crystal  space group  case  theory  remark  result  experiment
CsTe2O6  R-3m  -  DFT (PBEsol)  -  theoretical Eg 0.44 eV  band gap = 1.36 eV (powder, diffuse reflectance)
TaSi5C6  No. 156  under biaxial strain of +1% in the (0001) plane  RPBE  -  density of states within about 0.4 eV of the Fermi energy 0.172 states/eV per atom  -
SnSi3  No. 115  uniaxial strain ∥ [110]: +2.25%  DFT (LDA)  doubtful: the gap is so narrow that the bands may be crossed or inverted  theoretical Eg 0.11 eV  -
Sn3GeO8  No. 65  -  PW91  doubtful: it includes the strain energy of another functional's geometry  relative energy vs. Immm ordering -4.253 meV/atom  -
WN  P63mc  -  DFT (r2SCAN)  -  density of states within about 0.2 eV of the Fermi energy 0.665 states/eV per atom; average vF 4.059 10⁵ m/s  -
MnPd  C2/m  -  SCAN  -  density of states within about 0.4 eV of the Fermi energy 0.524 states/eV per atom; largest local spin magnetic moment μ_spin 3.951 μB  MnPd (P4/mmm): ordered moment = 4.4 μB (for Mn, neutron diffraction)
MnFe2  P-3m1  -1% biaxial strain in the (0001) plane  DFT (PBEsol)  -  volume per atom 10.5 Å^3/atom  -
CaCdF4  P4/mmm  +1.6% biaxial strain in the (100) plane  DFT (PBE)  -  volume per atom 14.0 Å^3/atom  -
Ta2Nb2CuAgAl10  I4/mmm  -  PET-MAD-S 1.6 (machine-learned potential)  -  volume per atom 15.8 Å^3/atom  -
In2Te3 (indium sesquitelluride)  -  atomically thin sheet, +1% in-plane biaxial strain  SCAN  -  vacuum work function 5.58 eV  -
SrYIr4C4  F222  -  revPBE  -  density of states within about 0.2 eV of the Fermi energy 0.501 states/eV per atom  -
TiBrCl  No. 129  -  optB86b-vdW  -  net magnetic moment μ 0.67 μB per atom  -